Computed values

formula  space group  system  method  remark  highest Γ-point phonon frequency [cm^-1]  lab value
MnFeCoNi9  Amm2  -  PET-OMat-S (machine-learned potential)  without LO-TO splitting  285  -
InCu₇O₄ (indium copper oxide)  C2/m  +2.25% biaxial strain in the (001) plane, other dimensions held  PBEsol  without LO-TO splitting  636  -
Cd₃Hg₂S₃Se₂  R3m  -0.5% biaxial strain in the (0001) plane  PET-MAD-S 1.6+D3(BJ) (machine-learned potential)  without LO-TO splitting  290  -
VHfSi₂ (vanadium hafnium silicide)  Pmmm  -  PBE  without LO-TO splitting  383  -
gadolinium orthoaluminate  P3m1  -  SevenNet-0 (machine-learned potential)  without LO-TO splitting  758  -
hcp Zn  P63/mmc  +2% uniaxial strain along [0001], other dimensions held  PBE  without LO-TO splitting  119  unstrained Zn (hcp, P63/mmc): highest zone-centre phonon = 4.57 THz (80 K, Γ3+ mode)
marcasite ruthenium diphosphide  -  +3% uniaxial strain along [100]  LDA  without LO-TO splitting  505  -
Heusler VFe₂Al  -  -1.5% uniaxial strain along [001]  PET-OMat-S (machine-learned potential)  without LO-TO splitting  388  -
antifluorite dilithium selenide  Fm3̄m  -  PBE  without LO-TO splitting  338  -
HfVO4  P-4m2  -  SevenNet-l3i5 (machine-learned potential)  without LO-TO splitting  644  -
Na4LiH5  I4/mmm  -  r²SCAN  without LO-TO splitting  1128  -
In₄Al₂As₅Sb  Cm  -  PET-OMAD-S (machine-learned potential)  without LO-TO splitting  343  -
platinum(IV) sulfide  P3̄m1  +1% uniaxial strain along [1-100]  GFN1-xTB (tight binding)  without LO-TO splitting  450  PtS2 (P-3m1): highest zone-centre phonon = 343 cm⁻¹ (film, Raman)
Rb₂NiTe₂ (rubidium nickel telluride)  Immm  -1% uniaxial strain along [010]  PBE  without LO-TO splitting  228  -
Ni3SO6  R3  on the lattice of Ni3SeO6  r²SCAN  without LO-TO splitting  681  -
LiZnN  F-43m  +1.6% biaxial strain in the (110) plane, other dimensions held  CHGNet 0.3.0 (machine-learned potential)  without LO-TO splitting  336  -
GaAlAsSb  P3m1  -  PBEsol  without LO-TO splitting  327  -
Ga5P4As  R3m  -  PET-OMat-S (machine-learned potential)  without LO-TO splitting  369  -
ScInN₂ (scandium indium nitride)  P4/mmm  -1.5% uniaxial strain along [100], other dimensions held  PBEsol  without LO-TO splitting  510  -
Hf₂ZrCAs  R3m  -  PET-MAD-S 1.6 (machine-learned potential)  without LO-TO splitting  499  -
Al₃V₃As₈ (aluminum vanadium arsenide)  P6̄  -  MACE-MPA-0 (machine-learned potential)  without LO-TO splitting  340  -
WTaAl2  P3m1  -  EAM (force field)  without LO-TO splitting  244  -
intermetallic AuZn₃  Pm3̄m  -  PBEsol  without LO-TO splitting  220  -
MoRu  P-6m2  -  PBE  without LO-TO splitting  153  -